Computed values

At the r2SCAN level, KNaNb2O6 in R3 shows a r2SCAN high-frequency relative permittivity of 4.83. Experimentally, KNaNb2O6 (alloy, Amm2) has an electronic permittivity of 4.8 (99% dense, 295 K, oscillator fit to infrared reflectivity and THz spectra).
At the r2SCAN level, TlCuPTeSe2 in P21/c shows a total magnetic moment per atom of 0.0 μB per atom.
According to r2SCAN, a (0001) slab of Al2Ti6N9H2 in P-3m1 has a specific surface energy of 0.0 J/m².
At the r2SCAN+rVV10 level, SnSiAs2 in R3m shows a ΔHf of 0.0 eV/atom.
According to r2SCAN+rVV10, AgAuAs2Te2 in P2_1 has a ΔHf of 0.1 eV/atom.
At the r2SCAN level, ScGaTeO6 in P42nm shows a volumetric mass density of 5.63 g/cc, an energy above the convex hull of competing phases of 29 meV/atom and a cohesion energy of 5.07 eV/atom.
According to HSE06, PbGeTe2 in Pm has a calculated band-gap energy of 0.9 eV.
At the r2SCAN+rVV10 with independent particles and HSE06's gap level, Mg3P16Te3 in Pmn2_1 shows a polarization anisotropy of the absorption onset of 1.34 eV, an electronic contribution to the relative permittivity at the independent-particle level of 8.44, a theoretical maximum solar cell efficiency for a film 500 nm thick of 30.7 % and an absorption coefficient at 589 nm of 2.61 per μm.
According to r2SCAN, PaC in I41md has a calculated band-gap energy of 0.0 eV.
At the HSE06+D3 level, cubic ruthenium(VIII) oxide shows a calculated direct gap Eg^dir of 3.90 eV, a volumetric mass density of 3.54 g/cc and an energy above the convex hull of competing phases of 268 meV/atom. Experimentally, RuO4 (brown) has a density of 3.29 g/cm³.
According to r2SCAN+rVV10, BNH in C2/m has a ΔHf of -0.8 eV/atom.
At the r2SCAN level, Ga3PTe3 in Cc shows an energy above the convex hull of competing phases of 29 meV/atom.
According to r2SCAN+U+rVV10, trirutile V2WO6 has a total magnetic moment per atom of 0.0 μB per atom.
According to HSE06, BeGe4O9 in C2/m has a ΔHf of -1.8 eV/atom.
At the r2SCAN level, niobium diboride in R-3m shows a B0 of 275 GPa.
According to DD-r2SCANH with spin-orbit coupling, ScCuSi2As4 in I-4 has a DD-r²SCANH Eg(min. direct) − Eg(fundamental) of 0.26 eV.